DFT results

Calculations on rhombohedral PdO2 (palladium dioxide) [R-3m, no. 166] (keeping the NiO2 lattice) with r2SCAN+D3(BJ) (remark: without LO-TO splitting) yield a top zone-centre optical mode of 659 cm^-1.
Calculations on monoclinic GaAlBiSb (gallium aluminum bismuth antimonide) [Cc, no. 9] (+4.5% [001]/[010] shear strain) with r2SCAN meta-GGA (remark: without LO-TO splitting) yield a top zone-centre optical mode of 311 cm^-1.
Calculations on orthorhombic Ca3F2Ge [Cmcm, no. 63] with r2SCAN meta-GGA (remark: without LO-TO splitting) yield a top zone-centre optical mode of 450 cm^-1.
With r2SCAN meta-GGA, we obtain for tetragonal GaN4PZn2 [I-4, no. 82] (+2% (001) biaxial strain) (remark: without LO-TO splitting) a top zone-centre optical mode of 870 cm^-1.
With PET-OMat-S (machine-learned potential), we obtain for Ta5W [Cmmm] (remark: without LO-TO splitting) a top zone-centre optical mode of 169 cm^-1.
With DFT (PBEsol), we obtain for rhombohedral Ti2B (titanium boride) [R3m, no. 160] (remark: without LO-TO splitting) a top zone-centre optical mode of 977 cm^-1.
Calculations on Sc2O3 [R-3] with PET-OMAD-S (machine-learned potential) (remark: without LO-TO splitting) yield a top zone-centre optical mode of 639 cm^-1. Experimentally, Sc2O3 (Ia-3) has a highest zone-centre phonon of 669 cm⁻¹ (powder, Raman).
Calculations on Be5Pt [F-43m] with DFT (PBEsol) (remark: without LO-TO splitting) yield a top zone-centre optical mode of 887 cm^-1.
With HSE06 hybrid DFT, we obtain for tetragonal ZrTiZnIn intermetallic [P4mm, no. 99] (remark: without LO-TO splitting) a top zone-centre optical mode of 216 cm^-1.
Calculations on trigonal ordered Ga2.5Al0.5NP2 [P3m1, no. 156] (+0.8% (11-20) biaxial strain) with r2SCAN meta-GGA (remark: without LO-TO splitting) yield a top zone-centre optical mode of 631 cm^-1.
With HSE06 hybrid DFT, we obtain for orthorhombic Cr2Ni intermetallic [Fmmm, no. 69] (remark: without LO-TO splitting) a top zone-centre optical mode of 342 cm^-1.
Calculations on HfSn2S6 [R-3] with PET-OMat-S+D3(BJ) (machine-learned potential) (remark: without LO-TO splitting) yield a top zone-centre optical mode of 326 cm^-1.
Calculations on tetragonal BeAuVO4 (beryllium gold vanadium oxide) [I-4, no. 82] (keeping the BeAgVO4 lattice) with r2SCAN+D3(BJ) (remark: without LO-TO splitting) yield a top zone-centre optical mode of 884 cm^-1.
With DFT (PBEsol), we obtain for RbBaAs [P4/nmm] (remark: without LO-TO splitting) a top zone-centre optical mode of 120 cm^-1.
With DFT (PBEsol), we obtain for rhombohedral Ag2Zn3 intermetallic [R-3m, no. 166] (remark: without LO-TO splitting) a top zone-centre optical mode of 173 cm^-1.
Calculations on monoclinic ordered InP0.2As0.4Sb0.4 [C2/m, no. 12] (+6.75% [001]/[010] shear strain) with DFT (PBEsol) (remark: without LO-TO splitting) yield a top zone-centre optical mode of 228 cm^-1.